Simulation summary

Compound & Symmetry & Method & Volume [Å³ per atom] & experiment \\
\hline
CdCN2 & R3m & r²SCAN & 15.8 & CdCN2 (R-3m): volume = 13.10 Å³/atom (diffraction) \\
K$_2$LaO(AsO$_4$) & Pna2$_1$ & r²SCAN & 16.6 & - \\
Mg(SCN)2 & Pm & r²SCAN & 17.4 & - \\
AuTh2N2 & P-3m1 & r²SCAN & 20.9 & - \\